ordered Si<sub>0.5</sub>Sn<sub>0.25</sub>Ge<sub>0.25</sub> [Cc, no. 9] was studied in LAK, where its volume per atom equals 24.9 Å^3/atom.
MgThI6 [P-31m] was studied in HSE06+D3(BJ), where its C33 equals 51.57 GPa, its C44 equals 4.57 GPa and its ν<sub>VRH</sub> equals 0.248.
Within MACE-MPA-0 (machine-learned potential), CuIrCa<sub>2</sub>N<sub>2</sub> [Pmmm, no. 47] is found to have a K<sub>0</sub> of 78 GPa.
Within DFT-LDA, double perovskite strontium aluminum niobate is found to have a heat of formation of -3.43 eV atom⁻¹.
Within HSE12s, delafossite CoPdO<sub>2</sub> [R-3m, no. 166] is found to have a calculated band-gap energy of 0.00 eV. As measured, it has a band gap of 0 eV (delafossite, metallic, no gap).
MgHg2S3 [Cc] (+1.2% uniaxial strain along [010]) was studied in HSE, where its volume per atom equals 24.9 Å^3/atom.
cubic boron arsenide [F-43m, no. 216] (+1% biaxial strain in the (110) plane) was studied in r²SCAN, where its volume per atom equals 13.9 Å^3/atom. Experimentally, unstrained BAs (F-43m) has a volume of 13.63 Å³/atom (diffraction).
Within r2SCAN+rVV10, ordered W<sub>0.25</sub>Mo<sub>0.75</sub>Te<sub>2</sub> [Imm2, no. 44] (+1.5% biaxial strain in the (010) plane) (remark: without LO-TO splitting) is found to have a highest Γ-point phonon frequency of 289 cm⁻¹.